First-principles data

Calculations on ordered Hf0.5Zr0.5O2 (Cmmm) ((001) in-plane biaxial strain of +0.5%) with SevenNet-l3i5 (machine-learned potential) yield an atomic volume of 13.1 A^3/atom.
With PBE+D3, we obtain for AuGaS2 (P-6m2) (on the lattice of AuGaSe2) a N(E) within ~0.4 eV of E_F of 0.611 states/eV per atom.
Calculations on diamond-cubic Ge with rSCAN yield an isotropic Poisson ratio (VRH) of 0.197, a Vickers hardness (empirical model) of 8.246 GPa, an isotropic aggregate V_P of 5.254 km/s, a speed of sound (shear waves, polycrystal) of 3.228 km/s and a Debye temperature Θ_D from the average sound velocity of 372.9 K. In the lab, it shows a Poisson's ratio of 0.28, a Knoop hardness of 7.65 GPa, a longitudinal speed of sound of 5.295 km/s (cubic, 0 K), a transverse speed of sound of 3.18 km/s (298 K, quasi-isotropic) and a Debye temperature of 374 K (diamond, 300 K).
With PBE+D3, we obtain for InBNP (P3m1) a compression modulus of 131 GPa.
Calculations on B3InN2As2 (P3m1) with GFN1-xTB (tight binding) yield a lowest optical-branch frequency at the BZ center (negative for an imaginary mode) of -85.63 cm-1.
With DFT-LDA, we obtain for HfSiO4 (Cmmm) a crystallographic density D_x of 7.555 g/cm³, a mean nearest-neighbour distance of 1.836 angstrom, an a-axis lattice constant of 6.294 angstrom, a unit cell dimension b of 6.456 angstrom, a c-axis length of 2.927 angstrom and a mean distance between the silicon site and the 6 closest atoms of 1.828 angstrom. In the lab, HfSiO4 (hafnon, zircon type, I41/amd) shows a density of 6.976 g/cm³ (from X-ray cell).
Calculations on ordered Sn0.25Ge0.75Te (Cmmm) with HSE (remark: doubtful: the step to a band edge, which was taken from another method's bands, may not hold here) yield a calculated E_gap of 0.00 eV.
Calculations on AuCo2Sn (P-6m2) (opposite spins on successive (0001) layers) with GGA-PBE (remark: doubtful) yield a N(E) within ~0.4 eV of E_F of 1.542 states/eV per atom.